1. Ti2InC [P63/mmc], at 2.5 GPa: PBEsol resistivity from phonons at 300 K (in the basal plane) 8.247 μΩ cm, resistivity from phonons at 300 K (along c) 37.81 μΩ cm, electron-phonon coupling constant λ 0.126, electrons' mean free path at 300 K 19.07 nm; vs experiment: Ti2InC (P63/mmc) at ambient pressure: resistivity 20 μΩ cm (polycrystal, 295 K), resistivity 20 μΩ cm (300 K)
2. barium silicide (BaSi4) [#139], same cell size and shape as BaAl4: PBEsol resistivity from phonons at 300 K (in the basal plane) 17.22 μΩ cm, resistivity from phonons at 300 K (along c) 88.54 μΩ cm, electron-phonon coupling constant λ 1.005, electrons' mean free path at 300 K 4.858 nm
3. ordered Zr0.5Hf0.5C [#187]: r2SCAN resistivity from phonons at 300 K (in the basal plane) 18.53 μΩ cm, resistivity from phonons at 300 K (along c) 13.24 μΩ cm, electron-phonon coupling constant λ 0.273, electrons' mean free path at 300 K 14.89 nm
4. hcp Os, P = 4.5 GPa: r2SCAN resistivity from phonons at 300 K (in the basal plane) 8.113 μΩ cm, resistivity from phonons at 300 K (along c) 5.399 μΩ cm, electron-phonon coupling constant λ 0.425, electrons' mean free path at 300 K 8.669 nm; vs experiment: Os (P63/mmc) at ambient pressure: resistivity 9.1 μΩ cm (273 K), electron–phonon coupling constant 0.39 (empirical, from tunnelling, Tc and specific heat); Os (hcp, P63/mmc) at ambient pressure: resistivity 9.09 μΩ cm (295 K)
5. AuGa2 intermetallic [#225], (001) biaxial strain, ε = +1.5%: r2SCAN resistivity from phonons at 300 K (in the basal plane) 10.12 μΩ cm, resistivity from phonons at 300 K (along c) 11.13 μΩ cm, electron-phonon coupling constant λ 0.578, electrons' mean free path at 300 K 10.73 nm; vs experiment: unstrained AuGa2 (Fm-3m): resistivity 13 μΩ cm (295 K, quoted from Jan et al.), resistivity 12.9 μΩ cm (293 K, quoted from Jan and Pearson); unstrained AuGa2 (fluorite, Fm-3m): electron–phonon coupling constant 0.442 (single crystal, by McMillan's formula, from measured Tc, assuming mu* = 0.1)
6. Ti2Li intermetallic [#139]: PBEsol resistivity from phonons at 300 K (in the basal plane) 26.81 μΩ cm, resistivity from phonons at 300 K (along c) 26.25 μΩ cm, electron-phonon coupling constant λ 0.301, electrons' mean free path at 300 K 6.581 nm
7. hexagonal close-packed Lu: r2SCAN resistivity from phonons at 300 K (in the basal plane) 73.46 μΩ cm, resistivity from phonons at 300 K (along c) 32.01 μΩ cm, electron-phonon coupling constant λ 0.658, electrons' mean free path at 300 K 2.285 nm; vs experiment: resistivity 76.6 μΩ cm (in the basal plane, 295 K, handbook value), resistivity 34 μΩ cm (single crystal, along c, at standard temperature), electron–phonon coupling constant 0.31
8. NbSiAs [#129]: PBEsol (remark: doubtful: the k-mesh, or the interpolation on it, may be too coarse) resistivity from phonons at 300 K (in the basal plane) 35.78 μΩ cm, resistivity from phonons at 300 K (along c) 47.37 μΩ cm, electron-phonon coupling constant λ 0.164, electrons' mean free path at 300 K 14.36 nm; vs experiment: resistivity 410 μΩ cm (300 K)